Calculated properties

crystal; symmetry; system; theory; remark; result; observed
cubic AlAuZn; F-43m; -; DFT-PBE; -; lowest ω_opt(Γ) (< 0 if imaginary) 149.4 cm-1; -
tetragonal Al2AsP; P-4m2; +1.8% [100]/[001] shear strain; DFT (LDA); -; lowest ω_opt(Γ) (< 0 if imaginary) 118.9 cm-1; -
hexagonal titanium monoxide; P6_3/mmc; -; GFN1-xTB (tight binding); -; computed electronic band gap 0.00 eV; -
trigonal AgCu2Sb; P3m1; -; DFT-PBE; -; D(E) averaged from about 0.4 eV below to about 0.4 eV above E_F 0.372 states/eV per atom; -
Hg2SSe; P3m1; -; DFT-PBE; -; average volume per atom 29.0 A^3/atom; -
frohbergite (iron ditelluride); -; -; DFT-PBEsol; doubtful; D(E) averaged from about 0.2 eV below to about 0.2 eV above E_F 0.112 states/eV per atom; -
monoclinic Mg2O3Zn; C2/m; (010)-plane biaxial strain: -1%; PET-OMAD-S (machine-learned potential); -; average volume per atom 9.4 A^3/atom; -
stibiocolumbite (NbO4Sb); -; (001)-plane biaxial strain: +1%; DFT-r2SCAN; without LO-TO splitting; highest Γ-point phonon frequency 901 cm-1; -
MgSnO2; P4/nmm; -; PBE0@PBE; -; computed electronic band gap 3.54 eV; -
cubic CuRbSe; F-43m; -; DFT-r2SCAN; -; average volume per atom 29.1 A^3/atom; -
hexagonal MoNi6Si6; P6/mmm; -; PET-OMat-S (machine-learned potential); without LO-TO splitting; highest Γ-point phonon frequency 469 cm-1; -
orthorhombic MgO4SiZn; Imma; -; rigid-ion Morse (force field); -; "arithmetic mean of the Voigt and Reuss shear moduli 102.8 GPa; E_VRH 261.1 GPa"; -
LiNbO3-type lithium tantalate; -; -; DFT-PBE; -; average volume per atom 10.8 A^3/atom; volume = 10.57 Å³/atom (293 K, diffraction)
VHfSe2S2; P3m1; -; DFT (LDA); -; "D(E) averaged from about 0.2 eV below to about 0.2 eV above E_F 0.371 states/eV per atom; spin polarization near E_F 67.94 %; largest local spin magnetic moment μ_spin 1.067 Bohr magnetons"; -
tetragonal AlGaN3Sc; I4mm; -; DFT-PBE; -; Debye characteristic temperature from elastic data 811.7 K; -
rocksalt sodium fluoride; -; (001)-plane biaxial strain: +2%; DFT-PBE; -; average volume per atom 13.5 A^3/atom; unstrained NaF (Fm-3m): volume = 12.49 Å³/atom (341 K, diffraction)
orthorhombic AgH2NaO2; Pma2; +2.4% (010) biaxial strain, out-of-plane dimension fixed; DFT-PBEsol; -; computed electronic band gap 1.36 eV; -
tetragonal O6Pb2SnTi; I4/m; (100)-plane biaxial strain: +2%; DFT-PBE; -; "E(ε) − E(0) 8.092 meV atom⁻¹; average in-plane stress (tensile positive) 4.970 GPa"; -
Cu2O; Pn-3m; -; CHGNet 0.3.0 (machine-learned potential); -; lowest ω_opt(Γ) (< 0 if imaginary) 45.20 cm-1; -
rhombohedral CrF12K4Pt; R-3m; -; DFT-PBE; doubtful; "D(E) averaged from about 0.4 eV below to about 0.4 eV above E_F 0.218 states/eV per atom; spin polarization near E_F 97.59 %"; -
CoNiAl2; Cmcm; -1% biaxial strain in the (001) plane; DFT-PBE; -; "cell parameter a 5.635 Å; lattice parameter b 8.096 Å; c lattice constant 4.112 Å; mass density 6.075 g cm⁻³; average nearest-neighbor distance 2.444 Å; minimum first-shell coordination distance d_min of Al 2.442 Å"; -
cubic SnTi3; Pm-3m; -; MS2; -; average volume per atom 17.7 A^3/atom; -
zincblende gallium(III) nitride; F-43m; -; GFN1-xTB (tight binding); -; average volume per atom 12.9 A^3/atom; GaN (P63mc): volume = 11.52 Å³/atom (diffraction)
pyrite FeS2; Pa-3; -; DFT-PBE; -; computed electronic band gap 0.30 eV; -